Calculated properties

Within r2SCAN, with independent particles, dihafnium selenide in P63/mmc, no. 194 is found to have an imaginary refractive index k of the film at 365 nm of 2.00 and a thin-film refractive index (n) at λ = 365 nm of 3.07.

Within r2SCAN, the Mo3 Nb4 W2(12-33) surface in P-3m1, no. 164 is found to have a surface energy of 3.13 J/m².

As1 Br6 Cs2 Hg1 in Fm-3m, no. 225 was studied in r2SCAN+rVV10, where its density ρ equals 5.02 g cm⁻³, its energy relative to competing phases equals 52 meV/atom, its cohesive energy per atom equals 2.55 eV per atom and its electronic density of states at the Fermi level N(EF) equals 0.19 per eV per atom.

Within r2SCAN, the Ag4 Zr3(107) surface in I4/mmm, no. 139 is found to have a surface energy of 1.57 J/m².

Au1 Cs1 Se2 Zn1 in Cmme, no. 67 was studied in AMSET without the carriers' screening of phonons (r2SCAN's bands fitted to HSE06's, with spin-orbit coupling), where its electron mobility at 900 K (AMSET) equals 8 cm²/Vs, its AMSET-calculated power factor (PF) at 900 K, maximised over electron concentration equals 11.0 μW/(cm K²), its AMSET thermopower at n = 10¹⁹ cm⁻³ and T = 900 K equals -455 uV/K, its ZT at optimal n-type doping (T = 900 K, assumed κL) equals 0.63, its AMSET electron mobility along the second-best axis at 900 K equals 8 cm²/Vs and its polar optical phonon scattering rate of electrons in the pure crystal at 900 K equals 461.8 per ps.

Within r2SCAN, from the Fermi surface, Y2ZnTe in Cmcm is found to have a mean plasma energy ħω_p of 2.78 eV.

the Hf1 N3 Ti2(01-12) surface in P-3m1, no. 164 was studied in r2SCAN, where its work function equals 2.45 eV.

Within PBEsol, Ga2 Mo1 O6 in P42/mnm, no. 136 (temperature: 300) is found to have a κL in the highest-conductivity direction (BTE, PBEsol, 300 K) of 4.75 W/mK, a PBEsol-BTE mean phonon thermal conductivity at 300 K neglecting phonon-isotope scattering of 4.52 W/mK, a four-phonon scattering fraction for heat-carrying phonons at 300 K (BTE, PBEsol) of 11.2 %, a thermal-conductivity-weighted median phonon mean free path Λ50 at 300 K (Boltzmann transport, PBEsol) of 7.0 nm, an a-axis lattice thermal conductivity at 300 K (BTE, PBEsol) of 4.75 W/mK and a BTE-calculated LTC parallel to the b axis at 300 K using the PBEsol functional of 4.75 W/mK.

Within r2SCAN, Au1 Ca3 N1 in Pm-3m, no. 221 is found to have a wavenumber of the lowest optical phonon at the Γ point of 70 cm^-1 and a maximum zone-center phonon frequency without the nonanalytic correction of 331 cm^-1.

C5 Nb1 Ti5 in C2/m, no. 12 was studied in r2SCAN+rVV10, where its enthalpy of formation equals -0.93 eV per atom.

Mo1 N3 Y1 in C2/c, no. 15 was studied in r2SCAN, where its enthalpy of formation equals -1.12 eV per atom.

Ba2 In1 Pr1 Te5 in Cmc21, no. 36 was studied in HSE06 (remark: without spin-orbit coupling), where its assured valence-band Fermi surface complexity factor Nv*K* from HSE06 equals 1.4, its assured hole DOS mass mdh calculated with the HSE06 hybrid functional equals 0.92 mₑ, its HSE06 conduction-band complexity factor equals 1.2, its HSE06 electron effective mass along the lightest direction equals 0.14 mₑ, its HSE06 conduction-band effective mass in the heavy-mass direction equals 0.89 mₑ and its minimum vertical separation between the two lowest conduction bands near the CBM (HSE06) equals 0.33 eV.

Within HSE06, InGeTe3 in R-3 is found to have a calculated smallest valence-to-conduction band separation at the same k-point of 1.26 eV and a calculated band gap in the presence of spin-orbit coupling of 0.93 eV.

calcite-type InBO3 in R-3c was studied in an optimally tuned hybrid with spin-orbit coupling, where its calculated VBM–CBM gap equals 6.00 eV. In the lab, it shows a band gap of 5.4 eV (powder).

Within r2SCAN, the (100) surface of PdAsS in P213 is found to have a surface energy of 0.50 J/m².

MnFeGa in P4/nmm was studied in r2SCAN, where its net magnetic moment μ equals 1.97 μ_B/atom.